Calculated properties

HfTiBr8 in P2 by PBE+D3(BJ) -> atomic volume 30.8 Å3/atom
CdHgZnS3 in P3m1 by CHGNet 0.3.0 (machine-learned potential) -> atomic volume 24.4 Å3/atom
HfTi7Si7Ge in Pm, at 4.5 GPa by PET-OMat-S (machine-learned potential) -> atomic volume 14.9 Å3/atom
Sc4HgPb in P-6m2 by SevenNet-0 (machine-learned potential) -> atomic volume 23.5 Å3/atom
nickel monosilicide in Pmmn by PW91 -> atomic volume 11.7 Å3/atom [observed: NiSi (Pnma): volume = 12.15 Å³/atom (diffraction)]
Fe3CoNi2 in C2/m, (001) in-plane biaxial strain of +3% by EAM (force field) -> atomic volume 11.2 Å3/atom
BaTaO3 in Pm-3m, +1% biaxial strain in the (111) plane by LDA -> atomic volume 13.4 Å3/atom
TiNb3WC5 in R3m by PBE -> atomic volume 10.8 Å3/atom
EuScMn4P4 in P2/m, ε_[010] = +1.6%, uniaxial by SevenNet-0 (machine-learned potential) -> atomic volume 16.1 Å3/atom
Ag2CuAl in P-6m2, P = 4 GPa by PBEsol -> atomic volume 14.5 Å3/atom
SnGe7Si2 in R3m, (0001) in-plane biaxial strain of +1.5% by PET-OMat-S (machine-learned potential) -> atomic volume 24.9 Å3/atom
HAuO2 in Pmn21, P = 10 GPa by PET-OMAD-S (machine-learned potential) -> atomic volume 9.2 Å3/atom
LaCeBr6 in P-6, ε_[0001] = -1.5%, uniaxial by MACE-MPA-0 (machine-learned potential) -> atomic volume 31.9 Å3/atom
InAl2As2Sb in Imm2 by r²SCAN -> atomic volume 26.7 Å3/atom
Pb2ZrTiO6 in P4mm by MACE-MPA-0 (machine-learned potential) -> atomic volume 14.3 Å3/atom
CuC5N3H4S in P21, P = 4 GPa by r2SCAN+rVV10 -> atomic volume 9.7 Å3/atom
alpha-cristobalite silicon dioxide in P43212, P = 2.5 GPa by Tersoff (force field) -> atomic volume 14.5 Å3/atom [observed: SiO2 (P41212) at ambient pressure: volume = 14.40 Å³/atom (338 K, diffraction)]
HfGeSiN4 in Cm by optB88-vdW -> atomic volume 11.1 Å3/atom
Hg-1223 (HgBa2Ca2Cu3O8) by SevenNet-0 (machine-learned potential) -> atomic volume 15.4 Å3/atom
Si2CO6 in C222, P = 7.5 GPa by PBEsol -> atomic volume 11.1 Å3/atom
gallium antimonide by PBEsol+D3(BJ) -> atomic volume 27.6 Å3/atom
HfZrTi2O8 in C2/m, (100) in-plane biaxial strain of -0.5% by SevenNet-0+D3(BJ) (machine-learned potential) -> atomic volume 11.6 Å3/atom
PbHgS2 in R-3m by LDA -> atomic volume 22.3 Å3/atom
cesium titanium trichloride in P63/mmc, (0001) in-plane biaxial strain of -1.5% by PBE -> atomic volume 27.9 Å3/atom